Computed values

* C5H6O2 (P2_1/c, monoclinic): r2SCAN+D3(BJ) (remark: doubtful: two programs disagree under rVV10) cell volume per atom 9 Å³/atom; vs experiment: volume = 9.14 Å³/atom (163 K, diffraction)